Calculated properties

PET-OMat-S (machine-learned potential) gives Hf3Nb3GeSi2 (space group P-62m) a frequency of the lowest Γ-point optical mode (negative values denote imaginary frequencies) of 86.95 1/cm.
PET-OMat-S (machine-learned potential) gives AlNi2Sc3 (space group P4/mmm) an E_f of -0.49 eV/atom.
PET-OMat-S (machine-learned potential) predicts that Ni2PdGe4 (space group R-3m) has a compression modulus of 122 GPa.
HSE06+D3(BJ) gives Ga7AlTe3Se5 (space group P3m1) (-1.5% biaxial strain in the (0001) plane) a calculated minimum direct band gap of 1.663 eV.
MACE-MPA-0 (machine-learned potential) predicts that GaSc2Sb (space group Cmcm) (remark: without LO-TO splitting) has a highest-frequency Γ mode without LO–TO splitting of 228 1/cm.
rev-vdW-DF2 gives cubic TaRbO3 (keeping the KTaO3 lattice) (remark: doubtful) a directional harmonic mean hole mass ⟨1/m_h*⟩⁻¹ of 1.339 m0.
PET-MAD-S 1.6 (machine-learned potential) gives Ga2ScBN4 (space group R3m) a volume per atom of 10.8 A^3/atom.
HSE06 predicts that RhK2CsO2 (space group I4/mmm) has a calculated band gap of 2.68 eV.
PET-MAD-S 1.6 (machine-learned potential) predicts that AlIrZr (space group P-62m) has a G_VRH of 61.32 GPa, a Hill-averaged Young's modulus of 163.1 GPa, an elastic constant C11 of 258.9 GPa, an elastic constant C12 of 101.3 GPa, an elastic constant C13 of 146.7 GPa and an elastic constant C33 of 161.8 GPa.
HSE06 gives Zr2InC MAX phase (space group P63/mmc) a compression modulus of 129 GPa. In the lab, Zr2InC (P63/mmc) shows a bulk modulus of 127 GPa (MAX phase).
PBEsol gives Cu2CoLa6Ba3 (space group P-31m) (P-31m atomic arrangement with 33% mixed pairs) a volume per atom of 35.8 A^3/atom.
BLYP predicts that Ag2Au6CaSr3 (space group F222) (at 2 gigapascals) has a DOS near E_F (about ±0.4 eV) of 0.351 states/eV per atom.
PBEsol+DMFT gives Cr2CN (space group Pmma) a largest lasting magnetic moment of any d shell in the paramagnetic regime of 0.252 μB, a maximum instantaneous local moment of a d shell of 1.878 μB and an effective mass enhancement of 1.355.
LDA gives Al6IrLa (space group P4/mmm) a DOS near E_F (about ±0.2 eV) of 0.348 states/eV per atom.
MACE-MPA-0 (machine-learned potential) gives Ce2FeNiN (space group P4/mmm) a compression modulus of 83 GPa.
r2SCAN predicts that Ir5Sc4Y (space group P4/mmm) has an a-axis lattice constant of 3.186 Å, a c of 17.01 Å, a ρ of 11.82 g cm⁻³ and a nearest-neighbor distance averaged over all atoms of 2.796 Å.
r2SCAN gives Cd2InVAs4 (space group I-4) (-0.75% biaxial strain in the (001) plane) an a-axis lattice constant of 5.985 Å, a c of 11.71 Å, a ρ of 5.467 g cm⁻³, a nearest-neighbor distance averaged over all atoms of 2.464 Å, a distance from cadmium to the closest atom in its first coordination shell of 2.654 Å and a longest Cd–X distance (X = first-shell neighbor) of 2.675 Å.
vdW-DF-C09 gives Co7Mo (space group P-6m2) a DOS near E_F (about ±0.2 eV) of 1.046 states/eV per atom, a spin polarisation near the Fermi level of -11.35 % and a highest spin moment of any atom of 1.443 μB.
PBEsol gives CuBaAsF (space group P4/nmm) a compression modulus of 64 GPa.
HSE06 predicts that Li7Co (space group Fm-3m) (remark: not the ground state; doubtful) has a longitudinal sound velocity v_l (polycrystalline) of 5.010 km s⁻¹, a speed of sound (shear waves, polycrystal) of 2.804 km s⁻¹ and a Θ_D (elastic) of 354.4 K.
HSE06 gives double perovskite MoMgBa2O6 a calculated minimum direct band gap of 3.616 eV. As measured, it has a band gap of 2.7 eV (powder, diffuse reflectance).
r2SCAN predicts that Ni6SnMn (space group P4/mmm) has a DOS near E_F (about ±0.4 eV) of 0.657 states/eV per atom, a spin polarisation near the Fermi level of -25.40 % and a highest spin moment of any atom of 3.633 μB.
PBEsol predicts that double perovskite Ba2MgWO6 (space group Fm-3m) has a compression modulus of 136 GPa. Experiment gives it a bulk modulus of 137 GPa (powder, high-pressure equation of state).
r²SCAN+D3(BJ)-ATM predicts that AlIn3ScN5 (space group R3m) has a volume per atom of 14.2 A^3/atom.